orthorhombic CrY2SbO7 in Imma, orthorhombic | HSE06 | calculated direct gap Eg^dir: 4.06 eV | crystallographic density Dx: 5.86 g/cc | ΔE vs. competing phases: -11 meV per atom
tetragonal SnBeP2 in I-42d, tetragonal | HSE06 | calculated direct gap Eg^dir: 1.77 eV
β-AlAgO2 | r2SCANh | calculated direct gap Eg^dir: 2.35 eV | calculated band gap with SOC: 2.09 eV | crystallographic density Dx: 5.47 g/cc | ΔE vs. competing phases: 67 meV per atom; vs measured: optical gap = 2.8 eV (give or take 0.1, at an unstated temperature, by diffuse reflectance, on a powder)
rhombohedral InKO2 in R-3m, rhombohedral | HSE06 | calculated direct gap Eg^dir: 3.87 eV | calculated band gap with SOC: 3.73 eV
tetragonal Sn2BeMgAs4 in I-4, tetragonal | HSE06 | calculated direct gap Eg^dir: 1.23 eV | calculated band gap with SOC: 1.11 eV
In2SnTe in I-42d | r2SCANh | calculated direct gap Eg^dir: 0.45 eV | crystallographic density Dx: 5.46 g/cc | ΔE vs. competing phases: -4 meV per atom
tetragonal BiSr2KF8 in I4/mmm, tetragonal | HSE06 | calculated direct gap Eg^dir: 7.14 eV | calculated band gap with SOC: 5.84 eV
monoclinic HgAg2SiSe3S in Cm, monoclinic | HSE06 | calculated direct gap Eg^dir: 1.18 eV | calculated band gap with SOC: 1.01 eV | crystallographic density Dx: 5.90 g/cc | ΔE vs. competing phases: 31 meV per atom
tetragonal SnPbBe2P4 in I-4, tetragonal | r2SCAN | calculated direct gap Eg^dir: 0.75 eV
monoclinic Sn2O3 in P21/c, monoclinic | HSE06 | calculated direct gap Eg^dir: 2.73 eV | calculated band gap with SOC: 2.57 eV
Cs2Mo3O10 in C2/c | HSE06 | calculated direct gap Eg^dir: 5.01 eV
wurtzite InAs | HSE06 | calculated direct gap Eg^dir: 0.47 eV; vs measured: InAs (wurtzite, P63mc): band gap = 0.48 eV (nanostructure, 10 K, polarized photocurrent spectroscopy)
orthorhombic In2CaS4 in Imma, orthorhombic | r2SCAN | calculated direct gap Eg^dir: 0.88 eV; vs measured: In2CaS4 (Fd-3m): band gap = 1.98 eV
TlInS2-III in P63/mmc | HSE06 | calculated direct gap Eg^dir: 2.01 eV; vs measured: TlInS2 (monoclinic layered, C2/c): smallest direct gap = 2.28 eV (300 K, optical measurements)
Bi2Ti4O11 in C2/m | HSE06+D3 | calculated direct gap Eg^dir: 4.04 eV | calculated band gap with SOC: 3.48 eV | crystallographic density Dx: 6.51 g/cc | ΔE vs. competing phases: 1 meV per atom; vs measured: Bi2Ti4O11 (C2/c): density = 6.1 g/cm³ (single crystal, pycnometric); Bi2Ti4O11 (monoclinic, C2/c): optical gap = 3.24 eV (powder, UV-Vis diffuse reflectance)
cubic Pb3SrS4 in Pm-3m, cubic | HSE06 | calculated direct gap Eg^dir: 0.94 eV | calculated band gap with SOC: 0.43 eV | crystallographic density Dx: 6.49 g/cc | ΔE vs. competing phases: -4 meV per atom